Computed values

When the Sr-Pt-Au compound Sr₂PtAu₃ (R3̄m, no. 166) is calculated with r2SCAN meta-GGA (remark: without LO-TO splitting), the ω_max(Γ) is 164 1/cm.

We ran DD-r2SCANH on ordered In₀.₂₅Al₀.₇₅As₀.₅Sb₀.₅ (R3m, no. 160) ((0001) biaxial strain, ε = +3%) and found that its computed minimum direct band gap is 1.073 eV.

When the Nb-Os compound Nb₁₁Os (Immm, no. 71) is calculated with DFT (PBEsol), the DOS within ~0.4 eV of E_F is 1.082 states/eV per atom.

We ran rev-vdW-DF2 on PtPd2 (Cmcm) and found that its DOS within ~0.2 eV of E_F is 1.963 states/eV per atom.

We ran PET-MAD-S 1.6 (machine-learned potential) on cesium mercury fluoride (Cs₂HgF₅) (P4/mmm, no. 123) and found that its volume is 23.3 Å³ per atom.

When hcp cobalt (P6₃/mmc, no. 194) ([11̄00] axis strained by +2%, remaining dimensions unchanged) is calculated with r2SCAN meta-GGA (remark: doubtful: the result may have an error that comes from the set-up or the analysis; without LO-TO splitting), the ω_max(Γ) is 127 1/cm.

As measured, PtFe3 (Pm-3m) has an ordered moment of 2.7 μB (for Fe). We ran WC on L12 PtFe3 (Pm-3m) and found that its DOS within ~0.4 eV of E_F is 1.183 states/eV per atom, its DOS spin polarization near E_F is -45.50 % and its largest single-site spin moment (m_max) is 2.676 Bohr magnetons.

We ran r2SCAN meta-GGA on rubidium aluminum hydride (Rb₂AlH₅) (P4/mmm, no. 123) (constrained to the Cs₂AlH₅ lattice) and found that its average nearest-neighbour interatomic distance is 2.091 Å and its average of the 10 shortest interatomic distances from the Rb site is 3.062 Å.

When GaSeI (P2₁/m, no. 11) is calculated with DFT-LDA, the harmonic mean of the directional hole effective masses is 0.460 m_e.

We ran HSE06 hybrid DFT on BeCdO2 (Pmn21) (remark: without LO-TO splitting) and found that its ω_max(Γ) is 845 1/cm.

We ran r2SCAN meta-GGA on aluminum nickel arsenide (Al₂Ni₃As) (R3̄m, no. 166) (remark: doubtful: the average over energy may be far from the value at the Fermi level itself, and can even change the other way) and found that its DOS within ~0.2 eV of E_F is 0.401 states/eV per atom.

Experimentally, unstrained ZnO (P63mc) has a volume of 11.90 Å³/atom (298 K, diffraction). We ran DFT (PBEsol) on rock-salt ZnO (Fm-3m) (+0.75% biaxial strain in the (110) plane) and found that its volume is 9.8 Å³ per atom.

When Ir2RhAl3 (Cmmm) (+2% biaxial strain in the (001) plane, other dimensions held) is calculated with DFT (PBEsol), the DOS within ~0.2 eV of E_F is 0.375 states/eV per atom, the strain-induced change in total energy is 16.85 meV atom⁻¹ and the mean in-plane stress (negative in compression) is 9.490 GPa.

When barium strontium titanium selenide (BaSrTiSe₄) (P2₁/m, no. 11) is calculated with DFT (PBEsol), the volume is 29.0 Å³ per atom.

We ran DFT-LDA on AgCuZnSiSe₄ (I4̄, no. 82) and found that its volume is 21.7 Å³ per atom.

We ran r2SCAN+D3(BJ) on SbN9 (R-3) (at 6 GPa) and found that its ΔV/V is -15.88 %.

When Al3PAs2 (I-4m2) (-2% biaxial strain in the (001) plane) is calculated with HSE06 hybrid DFT, the computed minimum direct band gap is 2.597 eV.

We ran DFT (PBEsol) on ordered AgBS₀.₅TeSe₀.₅ (C2, no. 5) and found that its CBM effective mass is 0.23 m_e.

When pyrochlore Lu₂V₂O₇ ([110] axis strained uniaxially by -1.2%) is calculated with DFT (PBEsol) (remark: without LO-TO splitting), the ω_max(Γ) is 666 1/cm.

In experiments on NiSi2 (Fm-3m), a = 5.393 Å (CaF2 type) and the density is 4.8 g/cm³ (cubic, calculated from X-ray lattice constants). We ran r2SCAN meta-GGA on nickel disilicide (Fm3̄m, no. 225) and found that its lattice parameter along the a axis is 5.386 Å, its density is 4.883 g cm⁻³, its average nearest-neighbour interatomic distance is 2.332 Å, its shortest Si nearest-neighbour distance is 2.332 Å and its longest center-to-vertex distance in the Si coordination polyhedron is 2.332 Å.

We ran DFT (PBEsol) on sodium indium selenide (NaInSe₂) (I4̄2d, no. 122) and found that its density is 4.099 g cm⁻³, its average nearest-neighbour interatomic distance is 2.659 Å, its lattice parameter along the a axis is 6.766 Å, its unit-cell parameter c is 10.47 Å and its average of the 4 shortest interatomic distances from the In site is 2.585 Å.

When the Ta-Ru-Cu compound TaRuCu₄ (F4̄3m, no. 216) is calculated with DFT-LDA, the DOS within ~0.2 eV of E_F is 0.636 states/eV per atom.

When the Ta-Sn-Pb compound Ta₉Sn₂Pb (C2/m, no. 12) ((100) biaxial strain, ε = -1.2%) is calculated with PET-OMAD-S (machine-learned potential), the volume is 18.2 Å³ per atom.

We ran MACE-MPA-0 (machine-learned potential) on the Ba-Rh-Zn compound BaRhZn₂ (R3̄m, no. 166) (remark: without LO-TO splitting) and found that its ω_max(Γ) is 171 1/cm.